Computed values

Zr2GaN (space group C2/m) by SevenNet-0 (machine-learned potential) -> volume 16.5 Å³/atom
ZrTiFeAl3 (space group R3m) by EAM (force field) (remark: doubtful: it relaxed to a cell whose proportions differ from the given one's by over 8%) -> volume 16.4 Å³/atom
NaAgPtF6 (space group P312) by optB88-vdW -> volume 14.9 Å³/atom
pseudobrookite-type Al2TiO5 by r²SCAN -> static dielectric constant 14.3
Zr6GaSb (space group Pm-3) by PET-OMat-S (machine-learned potential) -> shear modulus (Hill average) 36.42 GPa, Young's modulus (Hill average) 96.90 GPa, elastic constant C11 168.9 GPa, elastic constant C12 58.30 GPa, elastic constant C44 27.37 GPa, Poisson's ratio (Hill average) 0.330
ZnSiN2 (space group I-42d), +2.4% biaxial strain in the (001) plane by PET-OMAD-S (machine-learned potential) -> volume 10.4 Å³/atom
Na2TaBiO6 (space group R3), -1.6% biaxial strain in the (0001) plane by GGA-PBEsol (remark: without LO-TO splitting) -> highest zone-center phonon 813 cm-1
ScAl5N6 (space group P3m1), (0001) plane strained biaxially by -1.5% by r²SCAN -> lowest optical phonon at the zone centre (negative if imaginary) 76.25 cm⁻¹, mean lattice thermal conductivity at 300 K 116.9 W/(m K), lattice thermal conductivity across the c axis at 300 K 156.2 W/(m K), mean lattice thermal conductivity at 300 K with a single isotope of each element 117.0 W/(m K)
MgCd2SeSTe (space group Cm) by PBE0 -> computed band gap 2.66 eV
Ca2Sn3O8 (space group C2/m), -2% uniaxial deformation along [010] by AM05 -> computed band gap 2.80 eV
ScAgSi (space group P-6m2) by HSE -> bulk modulus 104 GPa
VCu2Zn (space group P4/mmm) by MACE-MPA-0 (machine-learned potential) -> bulk modulus 132 GPa
SrMgSbH (space group P3m1) by GGA-PBEsol -> lowest optical phonon at the zone centre (negative if imaginary) 89.53 cm⁻¹, mean electronic relative permittivity 9.551, long-wavelength refractive index (mean over directions) 3.091, birefringence (extraordinary less ordinary index) -0.149
GaAl3P2Sb2 (space group P-4m2), +2% uniaxial deformation along [001] by r2SCAN+D4+SOC -> energy relative to the unstrained cell 2.149 meV/atom, uniaxial stress, positive in tension 1.457 GPa
Y2FeZnC (space group P4/mmm), +1.2% uniaxial deformation along [110] by PET-OMat-S (machine-learned potential) -> lowest optical phonon at the zone centre (negative if imaginary) 46.78 cm⁻¹
SrPd7 (space group Fm-3m) by r²SCAN -> formation energy -0.18 eV/atom
ZrSi2Ge (space group I4/mmm) by HSE (remark: doubtful: it includes the strain energy of another functional's geometry) -> formation energy -0.14 eV/atom
alpha-V2O5 (space group Pmmn), +1.5% [010]/[100] shear strain by r2SCAN+D3(BJ)-ATM -> lowest optical phonon at the zone centre (negative if imaginary) 65.31 cm⁻¹, mean electronic relative permittivity 5.135, long-wavelength refractive index (mean over directions) 2.266 [observed: unstrained V2O5 (Pmmn): electronic permittivity 4, refractive index 2.42]
Cs2Al2P2S (space group C2/m), (001) plane strained biaxially by -1% by r²SCAN -> lowest optical phonon at the zone centre (negative if imaginary) 51.15 cm⁻¹
3C-SiC (space group F-43m), +4.5% biaxial strain in the (111) plane, other dimensions held by HSE -> computed band gap 2.05 eV [observed: unstrained SiC (cubic 3C zincblende, F-43m): band gap 2.4 eV]
Sc4O4I3Br (space group Cm) by rVV10 (remark: doubtful: the cell and its end members may not have kept one structure) -> energy of mixing from ScOI and ScOBr in the C2/m structure -5.500 meV/atom
B31 NiSi, +2% uniaxial deformation along [100] by HSE -> volume 11.8 Å³/atom [observed: unstrained NiSi (Pnma): volume 12.15 Å³/atom (diffraction)]
CoZrF6 (space group R-3) by r²SCAN -> formation energy -3.35 eV/atom
Nb2W5 (space group R-3m) by PET-OMAD-S (machine-learned potential) -> volume 16.2 Å³/atom
TaNb3VN5 (space group P3m1) by r²SCAN -> formation energy -1.30 eV/atom
InGa2BAs4 (space group R3m), biaxially strained by -2.4% in the (0001) plane, cell otherwise fixed by GGA-PBEsol -> density of states within about 0.2 eV of the Fermi level 0.039 states/eV per atom, energy relative to the unstrained cell 13.65 meV/atom, mean in-plane stress, positive in tension -4.434 GPa
ScAlO3 (space group Pmc21) by HISS+SOC -> computed smallest direct gap 6.352 eV
Pb2NiF6 (space group P-3) by LDA (remark: doubtful: it includes the strain energy of another functional's geometry) -> formation energy -2.21 eV/atom
ordered In0.75Al0.25Sb (space group R3m) by rMS-RPBEl -> formation energy -0.12 eV/atom
BaAg2PtSi (space group I4mm) by optB86b-vdW -> density of states within about 0.2 eV of the Fermi level 0.540 states/eV per atom
YNiSi (space group P6_3/mmc) by GGA-PBEsol -> formation energy -0.83 eV/atom
MgRhCu2 (space group I-4m2), with the lattice vectors of MgAgCu2 by rSCAN -> density of states within about 0.2 eV of the Fermi level 0.542 states/eV per atom, mean Fermi velocity 4.643 10⁵ m/s